{"compound": "trigonal Ba3O2Te", "space_group": "P-3m1", "method": "MACE-MPA-0 (machine-learned potential)", "volume per atom [A^3/atom]": 27.9}
{"compound": "NbMo", "space_group": "Imma", "method": "r²SCAN", "volume per atom [A^3/atom]": 16.7}
{"compound": "chalcopyrite AgInTe2", "method": "r2SCAN+D3(BJ)", "volume per atom [A^3/atom]": 33.5, "experiment": "volume 33.02 Å³/atom (diffraction)"}
{"compound": "rhombohedral Na4BeAs2", "space_group": "R-3m", "method": "r²SCAN", "volume per atom [A^3/atom]": 25.0}
{"compound": "trigonal RbK2I3", "space_group": "P-3m1", "method": "optB88-vdW", "volume per atom [A^3/atom]": 45.1}
{"compound": "Hf2SnPtSe8", "space_group": "P2/m", "system": "+2.4% uniaxial strain along [100]", "method": "HSE06+D3(BJ)", "volume per atom [A^3/atom]": 23.4}
{"compound": "orthorhombic PbLaNaSeTe2", "space_group": "Cmcm", "method": "HSE", "volume per atom [A^3/atom]": 31.5}
{"compound": "orthorhombic Mo4CuPt3", "space_group": "Amm2", "method": "GGA-PBEsol", "volume per atom [A^3/atom]": 14.6}
{"compound": "rhombohedral NaAg2YCl6", "space_group": "R-3", "method": "GGA-PBEsol", "volume per atom [A^3/atom]": 25.5}
{"compound": "monoclinic Fe8Co3Ni", "space_group": "C2/m", "method": "HSE12s", "volume per atom [A^3/atom]": 12.5}
{"compound": "YSc5WO12", "space_group": "P1", "method": "PET-OMAD-S (machine-learned potential)", "volume per atom [A^3/atom]": 11.6}
{"compound": "orthorhombic Ga2SeTe2", "space_group": "Imm2", "system": "biaxially strained by +3% in the (001) plane", "method": "LDA", "volume per atom [A^3/atom]": 28.4}
{"compound": "rhombohedral W4C3", "space_group": "R3m", "method": "GGA-PBEsol", "volume per atom [A^3/atom]": 11.1}
{"compound": "3C-Ag", "system": "-1% uniaxial deformation along [110]", "method": "MEAM (force field)", "volume per atom [A^3/atom]": 16.8, "experiment": "unstrained Ag (Fm-3m): volume 17.05 Å³/atom (293 K, diffraction)"}
{"compound": "RuPtCuAl3", "space_group": "I4/mmm", "method": "GGA-PBEsol", "volume per atom [A^3/atom]": 13.3}
{"compound": "trigonal SrIrO6I", "space_group": "P312", "method": "SevenNet-l3i5 (machine-learned potential)", "volume per atom [A^3/atom]": 15.2}